Calculated properties

vdW-DF-cx gives Ag$_{2}$Se in P$\bar{3}$m1 (remark: doubtful: it relaxed to a cell whose proportions differ from the given one's by over 8%) a cell volume per atom of 20 A^3/atom. When Ag2Se (P212121) is measured, the volume is 19.86 Å³/atom (290 K, diffraction).
r2SCAN+D3(BJ) predicts that triclinic As2OSeS in P1, no. 1 has a cell volume per atom of 22 A^3/atom.
PET-MAD-S 1.6 (machine-learned potential) gives MgCdO$_{2}$ in R$\bar{3}$m a cell volume per atom of 11 A^3/atom.
HSE predicts that KNaMgZnP2 in Pmm2 has a cell volume per atom of 22 A^3/atom.
HSE gives Co$_{6}$N in P$\bar{3}$1m a cell volume per atom of 12 A^3/atom.
HSE gives HfRu$_{2}$As$_{2}$ in I4/mmm a cell volume per atom of 16 A^3/atom.
r²SCAN gives Li$_{2}$AlIrO$_{4}$ in P2/m (-1% biaxial strain in the (100) plane) a cell volume per atom of 9 A^3/atom.
MACE-MPA-0 (machine-learned potential) gives In$_{2}$AlGaSe$_{4}$ in C2 a cell volume per atom of 28 A^3/atom.
r²SCAN gives Y$_{3}$SiC in Pm$\bar{3}$m a cell volume per atom of 22 A^3/atom.
r2SCAN-L predicts that ScNb$_{3}$Zr$_{2}$ in P$\bar{6}$2m has a cell volume per atom of 21 A^3/atom.
MS-PBEl gives Zr$_{2}$AuAg in Cmmm a cell volume per atom of 19 A^3/atom.
mBEEF predicts that PdAl$_{2}$Se$_{4}$ in P$\bar{4}$2m has a cell volume per atom of 25 A^3/atom.
r2SCAN+SOC predicts that Cs$_{4}$BeBi$_{2}$ in R$\bar{3}$m has a cell volume per atom of 53 A^3/atom.
optB88-vdW gives AgAuGe$_{2}$Se$_{2}$S$_{4}$ in Cm a cell volume per atom of 24 A^3/atom.
DFT-LDA gives Sr$_{3}$CaH$_{8}$ in I4/mmm a cell volume per atom of 15 A^3/atom.
HSE predicts that Cs$_{2}$SrPbCl$_{6}$ in Fm$\bar{3}$m has a cell volume per atom of 37 A^3/atom.
DFT-LDA predicts that TiMo$_{2}$Si$_{2}$C$_{5}$ in R3m has a cell volume per atom of 12 A^3/atom.
GGA-PBEsol gives ZnIn4P4Se in R3m a cell volume per atom of 25 A^3/atom.
PET-MAD-S 1.6+D3(BJ) (machine-learned potential) predicts that Ga3Al4P7 in R3m has a cell volume per atom of 20 A^3/atom.
r²SCAN predicts that LuIr in P6$_{3}$/mmc (+2.4% uniaxial strain along [0001]) has a cell volume per atom of 21 A^3/atom. Measurements on unstrained LuIr (Pm-3m) find a volume of 18.46 Å³/atom (diffraction).
HSE gives BeCuGe2As4 in I-42m a cell volume per atom of 21 A^3/atom.
r2SCAN+D3(BJ)-ATM gives Sc$_{3}$VO$_{4}$Br$_{4}$ in Fmm2 a cell volume per atom of 20 A^3/atom.
DFT-LDA gives CuPt-type PdAg a cell volume per atom of 15 A^3/atom.
SevenNet-l3i5 (machine-learned potential) predicts that CaNbNO$_{2}$ in P4mm has a cell volume per atom of 14 A^3/atom.
HSE gives TaNbAsP in Pmm2 (-2% biaxial strain in the (001) plane) a cell volume per atom of 16 A^3/atom.
PET-OMAD-S (machine-learned potential) gives TaGe$_{2}$ in P6$_{2}$22 (at 10 GPa) a cell volume per atom of 15 A^3/atom. As measured, TaGe2 (P6222) at ambient pressure has a volume of 15.79 Å³/atom (diffraction).
MS-PBEl predicts that ZrFeRhGa in F$\bar{4}$3m (+1.5% biaxial strain in the (001) plane) has a cell volume per atom of 15 A^3/atom.
r²SCAN predicts that TiNi in P4/nmm has a cell volume per atom of 13 A^3/atom. In the lab, TiNi (P21/m) shows a volume of 13.73 Å³/atom (diffraction).
vdW-DF3-opt1 gives Pd$_{7}$Te in Fm$\bar{3}$m a cell volume per atom of 16 A^3/atom.
r²SCAN predicts that Ba$_{2}$AgGa in R3m has a cell volume per atom of 42 A^3/atom.
r2SCAN+rVV10 predicts that α-Mg$_{2}$C$_{3}$ (-1.2% biaxial strain in the (001) plane) has a cell volume per atom of 12 A^3/atom.
optB86b-vdW gives Au$_{3}$Cu$_{2}$Sn in R32 a cell volume per atom of 18 A^3/atom.